First-principles data

Task: estimate the rVV10 result for C15H7Cl2N4O2 in P2_1/c, #14 (at 1 GPa) (remark: without LO-TO splitting).
Answer: ω_max(Γ) 3189 1/cm

Q: What does GGA-PBEsol give for Sc3Ru4Sb in R-3m, #166?
A: The density of states within about 0.2 eV of the Fermi energy is 0.680 states/eV per atom.

Q: What does GGA-PBEsol give for CrCo5 in Amm2, #38 (remark: doubtful)?
A: The E_form is 0.03 eV atom⁻¹.

Q: What does r²SCAN give for Zr3AlSe in Cmcm, #63?
A: The D_calc is 5.860 g cm⁻³, the mean nearest-neighbour distance is 2.665 Å, the a is 3.482 Å, the cell length b is 12.88 Å, the c-axis lattice parameter is 9.592 Å and the average Se-site bond length (6 nearest neighbors) is 2.653 Å.

Task: estimate the GGA-PBEsol result for CoNi3PbGe in P3m1, #156.
Answer: volume 13.2 Å³/atom

Task: estimate the HSE03 result for W3VS8 in P-6m2, #187.
Answer: net magnetic moment μ 0.08 μ_B/atom

Q: What does MACE-MPA-0 (machine-learned potential) give for FeRu3 in Pmm2, #25?
A: The E_form is 0.07 eV atom⁻¹.

Task: estimate the GGA-PBEsol result for RhFeNi2O6 in R3, #146 (R3 site ordering, fraction of unlike pairs = 50%) (remark: doubtful).
Answer: E_form -0.98 eV atom⁻¹

Task: estimate the r²SCAN result for a two-dimensional crystal of LaI3.
Answer: mh* (harmonic average over directions) 0.481 m_0

When Ag2PdO2 (Immm) is measured, a = 3.008, b = 4.555, c = 9.898 Å (diffraction, on the paper's own axes).
Task: estimate the r²SCAN result for Ag2PdO2 in Immm, #71 (+2% equibiaxial strain in (010)).
Answer: a 3.074 Å, cell length b 4.489 Å, c-axis lattice parameter 10.13 Å, D_calc 8.409 g cm⁻³, mean nearest-neighbour distance 2.133 Å and minimum distance from Ag to its nearest neighbors 2.246 Å

Task: estimate the SCAN+rVV10 result for Hg2Pb3SSe4 in R3m, #160 (remark: doubtful: it includes the strain energy of another functional's geometry).
Answer: E_form -0.26 eV atom⁻¹

Q: What does rev-vdW-DF2+U give for FeMoSe4Cl in P4/nmm, #129?
A: The net magnetic moment μ is 0.09 μ_B/atom.

Q: What does r²SCAN give for Ni3Ga in I4/mmm (+1.5% uniaxial strain along [110], other dimensions held)?
A: The mean nearest-neighbour distance is 2.479 Å, the minimum distance from Ga to its nearest neighbors is 2.479 Å and the maximum distance from Ga to its first-shell neighbors is 2.614 Å.

Task: estimate the PET-OMat-S+D3(BJ) (machine-learned potential) result for Sn4SiCGe4 in P1, #1.
Answer: volume 23.9 Å³/atom

Task: estimate the r2SCAN+rVV10 result for Hf2Ni2AlAs in I-42d, #122 (+1% uniaxial deformation along [001]) (remark: doubtful).
Answer: mh* (harmonic average over directions) 0.632 m_0

Task: estimate the GGA-PBEsol result for delafossite CuAlO2 in R-3m, #166 (+2% uniaxial deformation along [1-100]).
Answer: computed VBM–CBM gap 1.91 eV